Computed values

We ran PW91 on a (0001) slab of Pb (approx. thickness 12 Å, Na instead of the outermost Pb) and found that its WF is 3.12 eV.
We ran GGA-PBEsol on the orthorhombic CuSe2 (010) surface (12.2 Å slab) and found that its WF is 5.10 eV.
We ran GGA-PBE on the (100) surface of IrNiSi2 (Pmn21) (7.0 Å film) and found that its WF is 4.85 eV.
When the hcp Co (0001) surface (P63/mmc) (9.9 Å slab) is calculated with GGA-PBEsol, the WF is 5.11 eV. In experiments on the (0001) surface of Co (P63/mmc), the work function is 5.1 eV (hcp, (0001) face, 300 K, photoemission).
When the (010) surface of ZrTi3N4 (C2/m) (4.6 Å film) is calculated with r2SCAN+D3(BJ), the WF is 2.94 eV.
When the orthorhombic PtNi2Al3 (010) surface (Cmmm) (18.5 Å slab) is calculated with GGA-PBEsol, the WF is 4.82 eV.
We ran GGA-PBEsol on a (10-10) slab of Ta2GaC (approximately 8 Å thick, indexed in the unit cell of the ordered structure) and found that its WF is 4.35 eV.
When the Nb (110) surface (4.6 Å slab) is calculated with GGA-PBEsol, the WF is 4.53 eV. When it is measured, the work function is 4.63 eV ((110) face).
When a sheet of Ge4H (with Cl for the outermost H) is calculated with GGA-PBE, the WF is 5.82 eV.
We ran GGA-PBE on vanadium substituting for Hf in a sheet of HfNCl (1-in-8 replacement) (remark: doubtful) and found that its WF is 5.40 eV.
We ran LDA on the orthorhombic NbMo5 (010) surface (Cmmm) (6.7 Å slab) and found that its WF is 4.99 eV.
We ran LDA on a 2D slab of trigonal TiS2 (P-3m1) (1 ML) and found that its WF is 5.86 eV.
We ran PW91 on the rock-salt HfN (001) surface (Fm-3m) (11.3 Å slab) and found that its WF is 2.34 eV. Experiment gives HfN (Fm-3m) a work function of 3.7 eV.
When the monoclinic Li3Mo2AlO6 (100) surface (C2/m) (13.5 Å slab) is calculated with LDA, the WF is 4.35 eV.
We ran LDA on a 2D slab of trigonal CoTe2 (P-3m1) (2-layer slab) and found that its WF is 5.05 eV.
We ran GGA-PBEsol on the rhombohedral RuIr2NiAl4 (10-10) surface (R-3m) (3.6 Å slab) and found that its WF is 4.66 eV.